With PBEsol, we obtain for AsPS4Sb4 (Cm) a lattice constant a of 10.51 Å, a b-axis length of 3.926 Å, a lattice parameter c of 12.11 Å, a theoretical density of 5.256 g cm⁻³, an average nearest-neighbor distance of 2.462 Å and a β (conventional cell) of 114.2 deg.
With PBE, we obtain for Bi2Sb2SeTe5 (Cm) a lattice constant a of 21.38 Å, a b-axis length of 4.347 Å, a lattice parameter c of 7.527 Å, a theoretical density of 6.590 g cm⁻³, an average nearest-neighbor distance of 3.023 Å and a β (conventional cell) of 96.89 deg.
With r2SCAN, we obtain for Cd3SSe2 (Immm) a lattice constant a of 3.968 Å, a b-axis length of 5.619 Å, a lattice parameter c of 11.91 Å, a theoretical density of 6.592 g cm⁻³, an average nearest-neighbor distance of 2.776 Å and a shortest interatomic distance d_min of 2.741 Å.
Calculations on C (R-3m) with rVV10 yield a lattice constant a of 2.470 Å, a lattice parameter c of 20.64 Å, a theoretical density of 2.194 g cm⁻³, an average nearest-neighbor distance of 1.426 Å and a mean interlayer distance of 3.441 Å. Measurements on C (lonsdaleite, P63/mmc) find a density of 3.51 g/cm³.
With PBEsol, we obtain for As on the S site (AsS) in Al2CS (R3m) (1/7 substitution) a lattice constant a of 3.448 Å, a lattice parameter c of 18.17 Å, an average distance from the dopant site to its 4 nearest neighbors of 2.391 Å and a lattice volume change on a per-atom basis of 1.268 %.
Calculations on CdMgTe2 (R3m) (-2% biaxial epitaxial strain on (0001), i.e. {111} referred to the cubic parent cell) with PBEsol yield a lattice constant a of 4.487 Å and a lattice parameter c of 22.73 Å.
Calculations on CdHgTe2 (P3m1) with PBEsol yield a lattice constant a of 4.596 Å, a lattice parameter c of 7.533 Å, a theoretical density of 6.846 g cm⁻³, an average nearest-neighbor distance of 2.816 Å and a shortest interatomic distance d_min of 2.813 Å.
Calculations on Sn on the Bi site (SnBi) in a sheet of BiSSbTe2 (1/4 substitution) with PBE yield a lattice constant a of 4.223 Å, a b-axis length of 7.339 Å, an out-of-plane distance between the outermost atoms of 6.960 Å, an average distance from the dopant site to its 6 nearest neighbors of 2.946 Å and a relative change in area per atom of -0.277 %.
With PBEsol, we obtain for IrCu (P-6m2) a lattice constant a of 2.655 Å, a lattice parameter c of 4.275 Å, a theoretical density of 16.28 g cm⁻³, an average nearest-neighbor distance of 2.630 Å and a shortest interatomic distance d_min of 2.630 Å.
Calculations on Al on the Pb site (AlPb) (8-fold site) in shandite-type Co3Pb2S2 (with 25% aluminum) with r2SCAN yield a lattice constant a of 5.354 Å, a lattice parameter c of 13.85 Å, an average distance from the dopant site to its 8 nearest neighbors of 2.766 Å and a lattice volume change on a per-atom basis of -5.840 %.
With PBEsol, we obtain for B20 manganese monosilicide a lattice constant a of 4.470 Å, a theoretical density of 6.173 g cm⁻³, an average nearest-neighbor distance of 2.258 Å and a shortest interatomic distance d_min of 2.258 Å. Experiment gives MnSi (P213) a = 4.56 Å (cubic) and a density of 5.9 g/cm³ (given as specific gravity).
Calculations on Na on the Ag site (NaAg) in silver subfluoride (Ag2F) (with 12.5% sodium) with r2SCAN yield a lattice constant a of 3.020 Å, a lattice parameter c of 5.701 Å, an average distance from the dopant site to its 3 nearest neighbors of 2.144 Å and a lattice volume change on a per-atom basis of 1.253 %.
With PBE, we obtain for rokühnite (Cl2FeH4O2) (remark: doubtful) a lattice constant a of 8.361 Å. In the lab, it shows a = 7.352, b = 8.561, c = 3.637 Å (298 K, X-ray powder diffraction, on the paper's own axes).
Calculations on Zn on the Be site (ZnBe) (13-fold site) in Au3Be4Cd (R3) (with 6.25% zinc) with r2SCAN yield a lattice constant a of 6.595 Å, a lattice parameter c of 8.629 Å, an average distance from the dopant site to its 13 nearest neighbors of 2.838 Å and a lattice volume change on a per-atom basis of 1.763 %.
With PBE+D3(BJ), we obtain for Bi on the S site (BiS) (next to 3 Mo) in HfMoS4 (P-6m2) (with 2.78% bismuth) a lattice constant a of 3.341 Å, a lattice parameter c of 11.99 Å, an average distance from the dopant site to its 3 nearest neighbors of 2.890 Å and a lattice volume change on a per-atom basis of 0.708 %.
With PBEsol, we obtain for GaMg2Ni3 (R-3m) a lattice constant a of 4.958 Å and a lattice parameter c of 11.37 Å.
With PBE, we obtain for Al on the In site (AlIn) in chalcopyrite copper indium sulfide (I-42d) (1/8 substitution) a lattice constant a of 5.547 Å, a lattice parameter c of 11.15 Å, an average distance from the dopant site to its 4 nearest neighbors of 2.310 Å and a lattice volume change on a per-atom basis of -1.880 %.
Calculations on Zn3SeTe2 (P3m1) with r2SCAN yield a lattice constant a of 4.223 Å, a lattice parameter c of 10.32 Å, a theoretical density of 5.522 g cm⁻³, an average nearest-neighbor distance of 2.548 Å and a shortest interatomic distance d_min of 2.454 Å.
With r2SCAN, we obtain for Hg3ZnS2Se2 (Pmm2) a lattice constant a of 4.147 Å, a b-axis length of 8.412 Å, a lattice parameter c of 5.961 Å, a theoretical density of 7.101 g cm⁻³, an average nearest-neighbor distance of 2.497 Å and a mean Hg–neighbor distance (4 nearest neighbors) of 2.618 Å.
Calculations on Sb substituting for Si (next to 3 Co and 6 Ti) in Ti3Co3GeSi2 (P-6) (1 in 6) with PBEsol yield a lattice constant a of 6.086 Å, a lattice parameter c of 3.684 Å, an average distance from the dopant site to its 9 nearest neighbors of 2.628 Å and a lattice volume change on a per-atom basis of 2.730 %.
With PBEsol, we obtain for Sn substituting for As (site 2 of 2) in In4As3Sb (Amm2) (16.7% Sn) a lattice constant a of 4.440 Å, a b-axis length of 8.723 Å, a lattice parameter c of 12.63 Å, an average distance from the dopant site to its 4 nearest neighbors of 2.757 Å and a lattice volume change on a per-atom basis of 2.553 %.
With rVV10, we obtain for Ta on the Zr site (TaZr) in MoTe4Zr (P21/m) (with 12.5% tantalum) a lattice constant a of 6.594 Å, a b-axis length of 3.725 Å, a lattice parameter c of 14.15 Å, an average distance from the dopant site to its 6 nearest neighbors of 2.845 Å and a lattice volume change on a per-atom basis of -0.532 %.
Calculations on Mg4O7Zn3 (R-3m) with PBE yield a lattice constant a of 3.031 Å and a lattice parameter c of 52.02 Å.
Calculations on As on the Te site (AsTe) (site 2 of 5) in BeCd2Mg2Te5 (R3m) (with 20% arsenic) with PBE yield a lattice constant a of 4.381 Å, a lattice parameter c of 56.29 Å, an average distance from the dopant site to its 4 nearest neighbors of 2.687 Å and a lattice volume change on a per-atom basis of -4.817 %.